[PET-OMat-S+D3(BJ) (machine-learned potential)] Hf2N2S [P-3m1]: cell volume per atom = 14.0 Å^3/atom
[r²SCAN] ordered Si0.5Ge2.5P4 [Pm], 2 GPa: cell volume per atom = 22.1 Å^3/atom
[PET-OMat-S (machine-learned potential)] La2S3 [Pnma], +0.5% biaxial strain in the (001) plane: cell volume per atom = 25.3 Å^3/atom [experimental value: unstrained La2S3 (Pnma): volume = 25.78 Å³/atom (diffraction)]
[PBE] ZrSiO4 [Ima2], at 3 GPa: cell volume per atom = 19.3 Å^3/atom [experimental value: ZrSiO4 (I41/amd) at ambient pressure: volume = 10.86 Å³/atom (diffraction)]
[SevenNet-l3i5+D3(BJ) (machine-learned potential)] Li2NiMn3O8 [R-3m] (remark: not the ground state): cell volume per atom = 10.1 Å^3/atom
[LDA] Li2ScTa [Pmm2], -0.75% [100] uniaxial strain: cell volume per atom = 17.7 Å^3/atom
[rVV10] α-beryllium chloride, biaxially strained by -1% in the (100) plane: cell volume per atom = 21.4 Å^3/atom [experimental value: unstrained BeCl2 (Ibam): volume = 22.58 Å³/atom (diffraction)]
[PBE] Cu2GaAlTe4 [I-4]: cell volume per atom = 28.2 Å^3/atom
[PBEsol] ordered Ba0.5Sr0.5TiO3 [P4mm], +1.6% [110] uniaxial strain: cell volume per atom = 12.4 Å^3/atom
[rev-vdW-DF2] 1T-PtSe2 [P-3m1], +2% uniaxial strain along [0001]: cell volume per atom = 21.4 Å^3/atom [experimental value: unstrained PtSe2 (P-3m1): volume = 20.18 Å³/atom (diffraction)]
[MACE-MPA-0 (machine-learned potential)] FePtPdNi [Pmmm], -2.4% biaxial strain in the (001) plane: cell volume per atom = 13.4 Å^3/atom
[rev-vdW-DF2] LiAuSb [P-43m]: cell volume per atom = 22.8 Å^3/atom